Simulation summary

According to SCAN, monoclinic CoNi (space group C2/m) has a near-Fermi-level density of states (DOS, window half-width ≈ 0.2 eV) of 0.846 states/eV per atom, an average electron speed at the Fermi level of 3.393 10⁵ m/s, a spin polarization around the Fermi energy of -69.62 % and a maximum site-projected spin moment of 1.939 Bohr magnetons. In experiments on CoNi (Fm-3m), the ordered moment is 1.8 μB (for Co, neutron diffraction).

According to PBEsol+SOC, Gd2Zn2Cu (space group C2/m) has a total magnetic moment per atom of 2.91 Bohr magnetons per atom.

At the HSE06 level, cubic NiRhAl2 (space group Fm-3m) shows a calculated bandgap of 0.00 eV.

At the GW (G0W0 from r2SCAN) level, rhombohedral InGa3BP5 (space group R3m) (-2.25% (11-20) biaxial strain) (remark: doubtful: the result may owe much to the strain of another method's geometry) shows a calculated bandgap of 0.76 eV.

According to PBEsol, TiAl3-type InPd3 has a theoretical density of 11.51 g cm⁻³, an average distance from each atom to its closest neighbor of 2.773 angstrom, a cell parameter a of 4.084 angstrom, a cell parameter along the c axis of 7.505 angstrom and an average of the 12 shortest interatomic distances from the In site of 2.812 angstrom. As measured, it has a = 4.1, c = 7.476 Å.

At the r2SCAN level, tetragonal Zr2PtIr3Si4 (space group P-4m2) shows an elastic stiffness c33 of 271.2 GPa, an elastic stiffness c44 of 75.24 GPa, a νH of 0.369, a longitudinal acoustic velocity (polycrystalline average) of 5.206 km s⁻¹, a transverse sound velocity vt of the polycrystalline aggregate of 2.369 km s⁻¹ and a θD from the mean sound velocity of 316.9 K.

According to r2SCAN, Ni2RhAl5 (space group P2) has a theoretical density of 5.550 g cm⁻³, an average distance from each atom to its closest neighbor of 2.502 angstrom, a cell parameter a of 4.563 angstrom, a lattice parameter b of 5.229 angstrom, a cell parameter along the c axis of 4.638 angstrom and a β (conventional cell) of 106.2 degrees.

According to SG4, cubic Cs2KRhF6 (space group Fm-3m) has a heat of formation of -2.32 eV atom⁻¹.

At the HSE06 level, trigonal KV2Br6 (space group P-31m) (FM state) shows a calculated bandgap of 0.00 eV.

At the PBEsol level, triclinic Co2Cu2In2BiSb (space group P1) (ordered P1 structure with 67% unlike-atom pairs) shows a heat of formation of 0.09 eV atom⁻¹.

According to LDA, trigonal BaIrAlO6 (space group P-31c) (remark: doubtful: it includes the strain energy of another functional's geometry) has a heat of formation of -2.18 eV atom⁻¹.

According to HSE06, tetragonal Ti2TaIr (space group P4_2/mmc) has a near-Fermi-level density of states (DOS, window half-width ≈ 0.2 eV) of 0.520 states/eV per atom.

According to PBEsol, tetragonal IrPtPd4Au2 (space group I4/mmm) (remark: doubtful: the average over energy may be far from the value at the Fermi level itself, and can even change the other way) has a near-Fermi-level density of states (DOS, window half-width ≈ 0.2 eV) of 1.282 states/eV per atom.

At the PET-OMat-S (machine-learned potential) level, trigonal TlCuBrI (space group P3m1) shows an elastic stiffness c11 of 27.34 GPa, an elastic stiffness c12 of 14.12 GPa, an elastic stiffness c13 of 10.31 GPa, an elastic stiffness c33 of 31.49 GPa and an elastic stiffness c44 of -6.28 GPa.

According to B1WC, tetragonal Ga3Al2P2Sb3 (space group I-4m2) (+3% shear deformation between [110] and [001]) has a calculated bandgap of 0.95 eV.

At the r2SCAN level, tetragonal Ba2ZrO2Se2 (space group I4/mmm) (fixed Sr2ZrO2Se2 cell) shows a calculated bandgap of 1.82 eV.